Calculated properties

Task: estimate the r²SCAN result for NaLiSb2Te4 in R-3m.
Answer: mean atomic volume 30 A^3/atom

Task: estimate the r²SCAN result for CsPd4PTe2 in P4/mmm.
Answer: net magnetic moment μ 0.0 μB per atom

Q: What does r²SCAN+rVV10 give for β-LiAsSe2?
A: The net magnetic moment μ is 0.0 μB per atom.

Q: What does r²SCAN give for CoP2 in Pnnm?
A: The net magnetic moment μ is 0.0 μB per atom.

Q: What does r²SCAN give for half-Heusler HoNiSb (remark: 4f moments left out)?
A: The net magnetic moment μ is 0.0 μB per atom.

Q: What does PET-OMAD give for TaSiSb in P4/nmm?
A: The temperature derivative of pressure at constant volume and 300 K from a machine-learned interatomic potential is 3.41 MPa/K.

Task: estimate the PET-MAD, harmonic (on a structure that the potential relaxed and DFT didn't) result for CaTa4H5 in I-4m2 (element: H).
Answer: lowest Γ-point optical phonon frequency from a machine-learned potential (negative if imaginary) 73 cm⁻¹, MLIP highest zone-center phonon frequency without the non-analytical correction 1426 cm⁻¹, phonon ω_min over cell-doubling q (ML potential, < 0 if imaginary) 37 cm⁻¹, largest imaginary phonon frequency from a machine-learning potential (given as negative, 0 if none) 0 cm⁻¹, MLIP maximum phonon frequency 1482 cm⁻¹ and average phonon frequency from a machine-learning interatomic potential 652 cm⁻¹

Task: estimate the r²SCAN+rVV10, averaged at 300 K result for cotunnite-type PbBr2 in Pnma.
Answer: average hole effective mass 1.85 m₀

Q: What does isotropic Eliashberg theory in r²SCAN give for Sc2BeAl in Fm-3m?
A: The T_c obtained from the isotropic Eliashberg equations with the r²SCAN functional is 0.0 K.

Q: What does phonons alone in r²SCAN, at 300 K give for BaCd5 in P6/mmm?
A: The mean free path of conduction electrons at 300 K with the r2SCAN meta-GGA is 7.2 nm.

Experimentally, NaOH (P21/m) has a volume of 10.98 Å³/atom (diffraction).
Q: What does rev-vdW-DF2 give for alpha-NaOH in Cmcm?
A: The mean atomic volume is 11 A^3/atom.

Task: estimate the PET-OMAD result for ScZr in Pmma.
Answer: temperature derivative of pressure at constant volume and 300 K from a machine-learned interatomic potential 1.39 MPa/K